crystal, space group, system, measured, method, remark, calculated smallest direct gap [eV]
SSeI4, Cmmm, at 1 GPa, -, PBE0@PBE, -, 2.094
Pb2F2ClBr, "P4mm, #99", -, -, DFT-HSE06, -, 4.076
Ba2ZrSnO6, Fm-3m, -, "BaZr0.5Sn0.5O3 (alloy, Pm-3m): band gap 4.2 eV (UV-vis diffuse reflectance at room temperature)", HSE06@PBE, -, 6.138
hexagonal BiNa3, "P63/mmc, #194", -, "BiNa3 (6-layer polytype, P63/mmc): band gap 0.07 eV (film, 4 layers, 4.5 K, scanning tunnelling spectroscopy)", PBE0, -, 0.853
Cs2TiF6, P-3m1, on the lattice of Cs2ZrF6, -, DFT-PBE, -, 5.118
GaScIn2O6, "P-6m2, #187", -, -, DFT-PBEsol, -, 2.003
BiOF, "R-3m, #166", "biaxially strained by -3.6% in the (0001) plane, cell otherwise fixed", "unstrained BiOF (matlockite (PbFCl) type, P4/nmm): band gap 3.6 eV", DFT-r2SCAN, -, 3.663
ZnCdSe2, "P-4m2, #115", "biaxially strained by +3% in the (001) plane, cell otherwise fixed", "unstrained ZnCdSe2 (alloy, F-43m): band gap 2.1 eV (experimental value quoted from Adachi's 2009 compilation)", r²SCAN+rVV10, -, 1.098
ZnSe, P63mc, on the lattice of ZnS, "unstrained ZnSe (wurtzite, P63mc): band gap 2.8 eV (300 K, direct)", HSE06@PBE, -, 3.202
Al2PAs, "R3m, #160", "biaxially strained by +3% in the (0001) plane, cell otherwise fixed", -, HSE06@PBE, -, 2.511
Zn2SSe, "P-4m2, #115", -1.5% equibiaxial strain in (110), -, HSE06@PBE, -, 2.528
GaTlTe2, "I4/mcm, #140", -4.5% uniaxial deformation along [001], -, GW (G0W0 from PBEsol), -, 0.705
Ga2AlPAs2, P3m1, +1.2% uniaxial strain along [0001], -, GW (G0W0 from LDA), -, 1.087
HfZrSr2O6, "Pmm2, #25", -, -, HSE06@PBE, -, 5.725
SiC, "R-3m, #166", -, "SiC (cubic, F-43m): smallest direct gap 6.0 eV (300 K)", DFT-HSE06, -, 2.726
AlB3N4, "R3m, #160", at a pressure of 4.5 GPa, -, HSE06+D3(BJ), -, 5.395
wolframite TaInO4, -, at the lattice parameters of YTaO4, -, DFT-PBE, -, 3.143
GaInPAs, "R3m, #160", -, -, DFT-HSE06, -, 0.720
Zn5Hg3Se8, "Pm, #6", -, -, DFT-PBE, doubtful: the gap is so narrow that the bands may be crossed or inverted, 0.019
ZnGeN2, "R3m, #160", +1.6% equibiaxial strain in (0001), unstrained ZnGeN2 (Pna21): band gap 3.4 eV (photoluminescence), PBEsol0, -, 0.983
GeSi2N4, "Cc, #9", "biaxially strained by -2.25% in the (001) plane, cell otherwise fixed", -, HSE06@PBE, -, 5.423
SnTiPb2O6, "P4mm, #99", "ε = +2% along [110], all other strain components zero", -, PBEsol0, -, 4.157
wurtzite AlAs, -, +4.5% [0001]/[11-20] shear strain, unstrained AlAs (F-43m): smallest direct gap 3.13 eV (Gamma-Gamma), DFT-PBE, -, 1.693
Al5P3As2, "I-4m2, #119", "biaxially strained by -2.25% in the (110) plane, cell otherwise fixed", -, HSEsol, -, 2.043
YInGa2Al2P6, Cm, -2.4% biaxial strain in the (010) plane, -, HSE06@PBE, -, 1.931
Hf2ScKO6, "Amm2, #38", at a pressure of 15 GPa, -, optB88-vdW, -, 3.748
NaBiO2, P63/mmc, -, -, HSE06@PBE, -, 2.771
Sn3S2Se4, C2/m, "+1.5% biaxial strain in the (100) plane, other dimensions held", -, DFT (LDA), -, 0.532
TiZrPb2O6, "P4/mmm, #123", at a pressure of 12 GPa, -, HSE03, -, 2.617
Sb2SeTe2, -, sheet, -, DFT-r2SCAN, -, 0.978
NbOCl3, "P42/mnm, #136", at a pressure of 1.5 GPa, -, HSE06@PBE, -, 4.087
Sr2GaTaO6, I4/m, -0.5% biaxial strain in the (001) plane, -, HSE06@PBE, -, 5.940